Computed values

r²SCAN run on AlB2-type TaB2 (P6/mmm), on the lattice of MoB2 finished: C13 = 271.3 GPa, C33 = 475.7 GPa, C44 = 249.5 GPa, Poisson's ratio (Voigt–Reuss–Hill average) = 0.246, longitudinal sound velocity vl (polycrystalline) = 7.256 km s⁻¹, S-wave velocity of the polycrystalline material = 4.211 km s⁻¹
DFT-LDA run on TiVCN (P4/mmm) finished: C13 = 142.9 GPa, C33 = 751.2 GPa, C44 = 208.9 GPa, Poisson's ratio (Voigt–Reuss–Hill average) = 0.222, longitudinal sound velocity vl (polycrystalline) = 10.36 km s⁻¹, S-wave velocity of the polycrystalline material = 6.196 km s⁻¹
GGA-PBE run on hcp Pd (P63/mmc) finished: C13 = 116.4 GPa, C33 = 252.8 GPa, C44 = 29.39 GPa
GGA-PBE run on Cd2ZnSe2Te (P3m1) finished: C13 = 28.54 GPa, C33 = 77.15 GPa, C44 = 14.64 GPa, Poisson's ratio (Voigt–Reuss–Hill average) = 0.329, longitudinal sound velocity vl (polycrystalline) = 3.542 km s⁻¹, S-wave velocity of the polycrystalline material = 1.788 km s⁻¹
GGA-PBEsol run on AlCoRuTa (P4mm) finished: C13 = 148.7 GPa, C33 = 394.0 GPa, C44 = 88.49 GPa, direction-averaged Drude plasma frequency = 3.673 eV, ab-plane unscreened plasma frequency = 4.289 eV, orientationally averaged ρλ figure of merit = 13.68 10⁻¹⁶ Ω m²
GGA-PBEsol run on anti-CdI2-type CTa2 finished: C13 = 152.7 GPa, C33 = 522.6 GPa, C44 = 136.7 GPa, ħω_p,c = 3.776 eV, orientationally averaged ρλ figure of merit = 22.68 10⁻¹⁶ Ω m², product of resistivity and electron mean free path in the ab plane = 23.90 10⁻¹⁶ Ω m²
GGA-PBE run on SrPbF4 (R-3m) finished: C13 = 50.47 GPa, C33 = 96.40 GPa, C44 = 28.33 GPa, Poisson's ratio (Voigt–Reuss–Hill average) = 0.325, longitudinal sound velocity vl (polycrystalline) = 4.120 km s⁻¹, S-wave velocity of the polycrystalline material = 2.097 km s⁻¹
PBE+D3(BJ) run on ordered ScTeCl0.5I0.5 (P3m1) finished: C13 = 10.90 GPa, C33 = 30.06 GPa, C44 = 9.76 GPa, Poisson's ratio (Voigt–Reuss–Hill average) = 0.240
optB88-vdW run on TaHfC2 (P4/mmm), on the lattice of VTaC2 finished: C13 = 179.5 GPa, C33 = 1088 GPa, C44 = 224.4 GPa
GGA-PBE run on rhombohedral germanium telluride finished: C13 = 18.06 GPa, C33 = 37.09 GPa, C44 = 26.40 GPa, Poisson's ratio (Voigt–Reuss–Hill average) = 0.203, longitudinal sound velocity vl (polycrystalline) = 3.322 km s⁻¹, S-wave velocity of the polycrystalline material = 2.029 km s⁻¹; vs experiment: Poisson's ratio = 0.25 (rhombohedral, ceramic, 300 K, derived from ultrasonic sound velocities), longitudinal speed of sound = 2.98 km/s (polycrystal, 300 K, resonant ultrasound), transverse speed of sound = 1.8 km/s (polycrystal, resonant ultrasound spectroscopy)
GGA-PBEsol run on Zn2AsH (P4/mmm) finished: C13 = 57.78 GPa, C33 = 140.0 GPa, C44 = 29.91 GPa, Poisson's ratio (Voigt–Reuss–Hill average) = 0.356, longitudinal sound velocity vl (polycrystalline) = 4.421 km s⁻¹, S-wave velocity of the polycrystalline material = 2.088 km s⁻¹
PBE+D3(BJ) run on MoSeTe (P-6m2) finished: C13 = 13.81 GPa, C33 = 66.94 GPa, C44 = 26.62 GPa
PBE+D3(BJ) run on ZnSiN2 (zinc silicon nitride) (R3m) finished: C13 = 91.71 GPa, C33 = 369.6 GPa, C44 = 75.03 GPa
GGA-PBE run on Al3PAs2 (P3m1) finished: C13 = 35.73 GPa, C33 = 144.5 GPa, C44 = 37.28 GPa, Poisson's ratio (Voigt–Reuss–Hill average) = 0.255, empirically estimated Vickers hardness = 6.372 GPa, longitudinal sound velocity vl (polycrystalline) = 6.327 km s⁻¹
GGA-PBE run on ordered AlP0.5As0.25Sb0.25 (R3m) finished: C13 = 33.96 GPa, C33 = 138.3 GPa, C44 = 34.09 GPa, Poisson's ratio (Voigt–Reuss–Hill average) = 0.256, empirically estimated Vickers hardness = 5.921 GPa, longitudinal sound velocity vl (polycrystalline) = 6.099 km s⁻¹
PBE+D3(BJ) run on ordered GaTe0.25Se0.25S0.5 (P3m1) finished: C13 = 10.69 GPa, C33 = 40.09 GPa, C44 = 9.72 GPa
GGA-PBEsol run on bct tin (I4/mmm) finished: C13 = 52.53 GPa, C33 = 76.81 GPa, C44 = 14.16 GPa, Poisson's ratio (Voigt–Reuss–Hill average) = 0.391, longitudinal sound velocity vl (polycrystalline) = 3.127 km s⁻¹, S-wave velocity of the polycrystalline material = 1.321 km s⁻¹; vs experiment: Sn (I41/amd): Poisson's ratio = 0.36, longitudinal speed of sound = 3320 m/s, or 3.32 km/s (298 K, rolled), transverse speed of sound = 1.67 km/s (298 K)
GGA-PBE run on PbZrO2Se (P4/mmm) finished: C13 = 26.39 GPa, C33 = 132.2 GPa, C44 = 21.33 GPa, Poisson's ratio (Voigt–Reuss–Hill average) = 0.284, longitudinal sound velocity vl (polycrystalline) = 4.864 km s⁻¹, S-wave velocity of the polycrystalline material = 2.670 km s⁻¹
r²SCAN+rVV10 run on ordered Mg0.5Zn0.5GeO3 (R3) finished: C13 = 97.86 GPa, C33 = 300.5 GPa, C44 = 65.35 GPa, Poisson's ratio (Voigt–Reuss–Hill average) = 0.298, longitudinal sound velocity vl (polycrystalline) = 7.481 km s⁻¹, S-wave velocity of the polycrystalline material = 4.014 km s⁻¹
GGA-PBEsol run on CuO (cupric oxide) (P63mc) finished: C13 = 143.8 GPa, C33 = 279.2 GPa, C44 = 18.36 GPa, Poisson's ratio (Voigt–Reuss–Hill average) = 0.437, longitudinal sound velocity vl (polycrystalline) = 5.432 km s⁻¹, S-wave velocity of the polycrystalline material = 1.818 km s⁻¹; vs experiment: CuO (C2/c): Poisson's ratio = 0.31 (polycrystal, measured elastic data extrapolated to full density)
DFT-LDA run on PbSiBiSb (R3m) finished: C13 = 26.87 GPa, C33 = 97.99 GPa, C44 = 6.41 GPa, Poisson's ratio (Voigt–Reuss–Hill average) = 0.351
r²SCAN run on ScMgKN2 (P-4m2) finished: C13 = 11.03 GPa, C33 = 70.34 GPa, C44 = 4.10 GPa, Poisson's ratio (Voigt–Reuss–Hill average) = 0.299
GGA-PBEsol run on LiInS2 (lithium thioindate) (P3m1) finished: C13 = 19.94 GPa, C33 = 49.70 GPa, C44 = 10.16 GPa, Poisson's ratio (Voigt–Reuss–Hill average) = 0.327, longitudinal sound velocity vl (polycrystalline) = 4.025 km s⁻¹, S-wave velocity of the polycrystalline material = 2.041 km s⁻¹
PW91 run on VTaC2 (P4/mmm) finished: C13 = 120.4 GPa, C33 = 698.8 GPa, C44 = 183.1 GPa